Task: estimate the a learned potential, on a structure that the potential relaxed and DFT didn't result for tetragonal Na4GeO4 in No. 114.
Answer: volume after relaxation with a machine-learning interatomic potential instead of DFT 12.74 Å3/atom, E_f (MLIP energy and geometry, not DFT-relaxed) -1.935 eV per atom and energy relative to competing phases from a machine-learning potential, on a geometry optimized with the potential but not with DFT 44 meV/atom

Q: What does DFT-PBE give for orthorhombic WHoN3 in No. 62?
A: The ρ_calc is 10.92 g/cm³, the formation energy ΔEcp relative to the most competing phases is 53 meV/atom and the DOS at EF is 0.01 per eV per atom.

Task: estimate the r²SCAN+rVV10, under hydrostatic pressure result for monoclinic AuAg2SbTe3 in No. 9.
Answer: bulk modulus from hydrostatic compression 34 GPa

Task: estimate the GW (G₀W₀@r²SCAN) result for Mg(N3)2 in Ama2 (start: r²SCAN).
Answer: calculated band-gap energy 8.4 eV

Task: estimate the DFT-HSE06 result for monoclinic SnLi2Se3 in No. 9.
Answer: calculated smallest direct band-gap energy Eg,dir 2.20 eV

As measured, CdTi2 (I4/mmm) has a volume of 18.36 Å³/atom (diffraction).
Q: What does DFT-PBE give for tetragonal CdTi2 in No. 139?
A: The V/N is 18 Å3/atom.

Q: What does DFT-r2SCAN give for orthorhombic LuSbO3 in No. 62?
A: The ρ_calc is 8.11 g/cm³, the formation energy ΔEcp relative to the most competing phases is 146 meV/atom and the atomisation energy per atom is 5.61 eV per atom.

Task: estimate the DFT-r2SCAN result for TiAl2Ge in I4/mmm.
Answer: shear modulus of elasticity 82 GPa and Young's modulus 199 GPa

Task: estimate the DFT-PBE result for tetragonal Zr2Sb in No. 139.
Answer: bulk modulus K 107 GPa

Task: estimate the DFT-r2SCAN result for cubic ZnCu2Ti in No. 225.
Answer: formation energy -0.2 eV per atom

Q: What does r²SCAN+U+rVV10 give for rhombohedral MnHg2Cs3Cl9 in No. 166?
A: The formation energy is -1.6 eV per atom.

Q: What does DFT-r2SCAN give for orthorhombic BePt2PdCa2 in No. 57?
A: The V/N is 17 Å3/atom.

Experiment gives AlSb (F-43m) a smallest direct gap of 2.3 eV (300 K).
Q: What does DFT-HSE06 give for AlSb?
A: The calculated smallest direct band-gap energy Eg,dir is 2.24 eV.

Task: estimate the r²SCANh result for hexagonal Y2BO3Cl3 in No. 189.
Answer: calculated smallest direct band-gap energy Eg,dir 5.00 eV and ρ_calc 4.24 g/cm³

Experiment gives Be2GeO4 (R-3) a density of 3.868 g/cm³ (R-3).
Task: estimate the DFT-r2SCAN result for phenakite-type Be2GeO4.
Answer: ρ_calc 3.89 g/cm³, formation energy ΔEcp relative to the most competing phases -14 meV/atom and atomisation energy per atom 5.76 eV per atom

Q: What does DD-r²SCANH with spin-orbit coupling give for orthorhombic SnGeO2 in No. 51?
A: The calculated band-gap energy is 1.0 eV.

In experiments on TiBaO3 (R3m), the volume is 12.85 Å³/atom (diffraction).
Q: What does DFT-r2SCAN give for trigonal TiBaO3 in No. 164?
A: The V/N is 13 Å3/atom.

Task: estimate the DFT-r2SCAN result for Na2BaGe4 in P1.
Answer: net spin moment 0.0 Bohr magnetons per atom

Experiment gives GdNi (Cmcm) a density of 8705 kg/m³ (CrB type, polycrystal).
Task: estimate the DFT-PBE result for GdNi in Cmcm.
Answer: ρ_calc 8.70 g/cm³, formation energy ΔEcp relative to the most competing phases -42 meV/atom, atomisation energy per atom 4.63 eV per atom and DOS at EF 0.77 per eV per atom

Task: estimate the DFT-PBE result for galena (PbS) in No. 225.
Answer: net spin moment 0.0 Bohr magnetons per atom

Task: estimate the DFT-r2SCAN result for RhZn13 in C2/m.
Answer: ρ_calc 7.93 g/cm³, formation energy ΔEcp relative to the most competing phases -16 meV/atom, atomisation energy per atom 1.90 eV per atom and DOS at EF 0.20 per eV per atom

Task: estimate the DFT-PBE result for cubic PN2 in No. 205.
Answer: shear modulus of elasticity 106.5 GPa and Young's modulus 265 GPa

Q: What does the learned potential PET-MAD, at its own relaxed structure and not DFT's give for monoclinic Y4AsP2 in No. 15?
A: The equilibrium volume V0 from a machine-learned potential is 26.43 Å3/atom, the formation energy calculated with a machine-learned force field (MLFF) is -1.571 eV per atom and the energy with respect to competing phases using a machine-learning interatomic potential is 33 meV/atom.

Task: estimate the DFT-PBE result for orthorhombic PbSiO3 in No. 62.
Answer: net spin moment 0.0 Bohr magnetons per atom